Calculated properties

In experiments on unstrained AlSb (F-43m), the density is 4.26 g/cm³ (300 K). With GGA-PBEsol, we obtain for AlSb (uniaxial strain ∥ [110]: -1.5%) a crystallographic density D_x of 4.268 g/cm^3, a ⟨d_NN⟩ of 2.654 Å, a minimum distance from Al to its nearest neighbors of 2.654 Å, a longest Al–neighbour distance in the first coordination sphere of 2.664 Å and a mean transverse normal strain of 0.387 %.
Calculations on rhombohedral CdGeN2 (R-3m) with GGA-PBEsol yield a crystallographic density D_x of 8.069 g/cm^3, a ⟨d_NN⟩ of 2.146 Å, an a-axis length of 3.037 Å, a cell length c of 16.46 Å and a mean distance between the cadmium site and the 6 closest atoms of 2.428 Å.
Experimentally, unstrained SrO (cubic, Fm-3m) has a density of 5.1 g/cm³ (298 K). Calculations on rock-salt SrO (biaxially strained by +0.75% in the (001) plane) with GGA-PBEsol yield a crystallographic density D_x of 5.063 g/cm^3, a ⟨d_NN⟩ of 2.552 Å, a minimum distance from O to its nearest neighbors of 2.552 Å, a longest O–neighbour distance in the first coordination sphere of 2.581 Å and an out-of-plane strain ε_⊥ for the (001) orientation of -0.387 %.
With GGA-PBEsol, we obtain for trigonal Cs2RbI3 (P-3m1) a crystallographic density D_x of 4.546 g/cm^3, a ⟨d_NN⟩ of 3.843 Å, an a-axis length of 6.313 Å, a cell length c of 7.747 Å, a mean nearest-neighbour (NN) distance of cesium for a coordination number of 8 of 3.874 Å and a mean nearest-neighbour (NN) distance of rubidium for a coordination number of 8 of 3.857 Å.
With r2SCAN meta-GGA, we obtain for rhombohedral Al4P3Sb (R3m) a crystallographic density D_x of 2.973 g/cm^3, a ⟨d_NN⟩ of 2.400 Å, an a-axis length of 3.987 Å, a cell length c of 39.27 Å and a mean distance between the antimony site and the 4 closest atoms of 2.581 Å.
As measured, LiBSiO4 (I-4) has a = 4.379, c = 6.778 Å (single crystal, single-crystal diffraction). With GGA-PBEsol, we obtain for tetragonal LiBSiO4 (I-4) a crystallographic density D_x of 2.747 g/cm^3, a ⟨d_NN⟩ of 1.575 Å, an a-axis length of 4.407 Å, a cell length c of 6.837 Å and a mean distance between the silicon site and the 4 closest atoms of 1.640 Å.
Measurements on TaB2 (P6/mmm) find a density of 12.6 g/cm³ (298 K) and a = 3.098, c = 3.227 Å. Calculations on AlB2-type TaB2 (P6/mmm) with GGA-PBEsol yield a crystallographic density D_x of 12.39 g/cm^3, a ⟨d_NN⟩ of 1.997 Å, an a-axis length of 3.089 Å, a cell length c of 3.284 Å and a mean distance between the tantalum site and the 12 closest atoms of 2.425 Å.
With GGA-PBEsol, we obtain for trigonal VZr2N3 (P-3m1) (remark: doubtful) a crystallographic density D_x of 7.146 g/cm^3, a ⟨d_NN⟩ of 2.180 Å, an a-axis length of 3.135 Å, a cell length c of 7.518 Å and a mean distance between the vanadium site and the 6 closest atoms of 2.122 Å.
In the lab, VB2 (P6/mmm) shows a density of 5.1 g/cm³ (hexagonal, X-ray) and a = 2.998 Å. With GGA-PBEsol, we obtain for AlB2-type VB2 a crystallographic density D_x of 5.241 g/cm^3, a ⟨d_NN⟩ of 1.907 Å, an a-axis length of 2.981 Å, a cell length c of 2.986 Å and a mean distance between the vanadium site and the 12 closest atoms of 2.279 Å.
In experiments on SrCu2Ge2 (I4/mmm), a = 4.28, c = 10.31 Å. Calculations on tetragonal SrCu2Ge2 (I4/mmm) with r2SCAN meta-GGA yield a crystallographic density D_x of 6.485 g/cm^3, a ⟨d_NN⟩ of 2.629 Å, an a-axis length of 4.251 Å, a cell length c of 10.20 Å and a mean distance between the germanium site and the 4 closest atoms of 2.467 Å.
Calculations on tetragonal GaAlN2 (P4/mmm) with GGA-PBEsol yield a crystallographic density D_x of 5.834 g/cm^3, a ⟨d_NN⟩ of 2.070 Å, an a-axis length of 2.927 Å, a cell length c of 4.143 Å and a mean distance between the gallium site and the 6 closest atoms of 2.070 Å.
Measurements on unstrained KF (cubic, Fm-3m) find a density of 2.48 g/cm³ (298 K). With GGA-PBEsol, we obtain for cubic KF (Fm-3m) (biaxially strained by +1% in the (001) plane) a crystallographic density D_x of 2.538 g/cm^3, a ⟨d_NN⟩ of 2.644 Å, a minimum distance from K to its nearest neighbors of 2.644 Å, a longest K–neighbour distance in the first coordination sphere of 2.681 Å and an out-of-plane strain ε_⊥ for the (001) orientation of -0.410 %.
Calculations on tetragonal HfTiH4 (P4/mmm) with GGA-PBEsol yield a crystallographic density D_x of 8.228 g/cm^3, a ⟨d_NN⟩ of 1.944 Å, a mean nearest-neighbour (NN) distance of titanium for a coordination number of 8 of 1.932 Å and a mean nearest-neighbour (NN) distance of hafnium for a coordination number of 8 of 2.003 Å.
With GGA-PBEsol, we obtain for trigonal Ta3MoC2 (P3m1) a crystallographic density D_x of 13.83 g/cm^3, a ⟨d_NN⟩ of 2.152 Å, an a-axis length of 3.085 Å, a cell length c of 9.656 Å and a mean distance between the molybdenum site and the 3 closest atoms of 2.116 Å.
Calculations on MgCNi3 (Pm-3m) (-2.4% biaxial strain in the (001) plane) with GGA-PBEsol yield a crystallographic density D_x of 6.787 g/cm^3, a ⟨d_NN⟩ of 2.009 Å, a minimum distance from Mg to its nearest neighbors of 2.603 Å, a longest Mg–neighbour distance in the first coordination sphere of 2.658 Å and an out-of-plane strain ε_⊥ for the (001) orientation of 1.646 %.
Experimentally, K3Sb (P63/mmc) has a density of 2.35 g/cm³ (Na3As type) and a = 6.03, c = 10.69 Å (α). Calculations on K3Sb (P63/mmc) with GGA-PBEsol yield a crystallographic density D_x of 2.368 g/cm^3, a ⟨d_NN⟩ of 3.510 Å, an a-axis length of 6.020 Å and a mean radius of the first coordination shell around the potassium site of 3.822 Å.